First-principles data

MnLiAs(100) in P4/nmm, No. 129, 7.6 Å thick film
functional: PET-OMat-S (machine-learned potential)
remark: not the ground state
surface energy: 0.70 J/m²

Cu2LaGe2 in I4/mmm, No. 139
functional: WC
density of states within about 0.4 eV of the Fermi level: 0.262 states/eV per atom

AlLaSi in I41md, No. 109, neutral point defect Si_Al, 30-atom host supercell, chemical potentials taken from the elemental phases
functional: PBEsol+D3(BJ)
remark: doubtful: it includes the strain energy of another functional's geometry
formation energy: 0.06 eV

β-CuPd
functional: PBE
remark: doubtful: it includes the strain energy of another functional's geometry
formation energy: -0.08 eV per atom
experiment: formation enthalpy = -25.3 kJ/mol, or -0.131 eV/atom

AgCoO2 in R-3m, (11-20) surface, 4.3 Å film
functional: PBEsol
mean distance to the nearest neighbour: 1.880 Å
distance between the film's outermost nuclei: 2.747 Å
shortest distance between two atoms: 1.802 Å

SnCSi(11-20) in P3m1, No. 156, 7.3 Å thick film
functional: HSE06
remark: doubtful: the step to a band edge, which was taken from another method's bands, may not hold here
ionization potential: 5.04 eV

nickel oxide(110) in Fm-3m, No. 225, 8.7 Å thick film
functional: PBEsol
remark: not the ground state
mean distance to the nearest neighbour: 1.994 Å
distance between the film's outermost nuclei: 7.137 Å
shortest distance between two atoms: 1.906 Å

ZnMgGe2O6 in R3, No. 146, point defect N_O (3-fold site), 1 out of 24
functional: r²SCAN+D3(BJ)-ATM
remark: doubtful: it includes the strain energy of another functional's geometry
substitution energy: 4.93 eV

ZnCdCl4 in C2/m, No. 12, two-dimensional (2D) nanosheet, 1L
functional: HSE06@PBE
calculated smallest direct gap: 5.432 eV

Ti6BSi2 in P-62m, No. 189, neutral point defect V_Ti (11-fold site), 27-atom supercell
functional: LAK
density of states within about 0.4 eV of the Fermi level: 0.749 states/eV per atom

Ga3P2As(100) in I-4m2, No. 119, 5.8 Å thick film
functional: HSE06@PBE
ionization potential: 5.57 eV

H2CrO2 in Cmc21, sheet, 1 layer
functional: r²SCAN+rVV10
remark: not the ground state
mean electron effective mass: 0.68 electron masses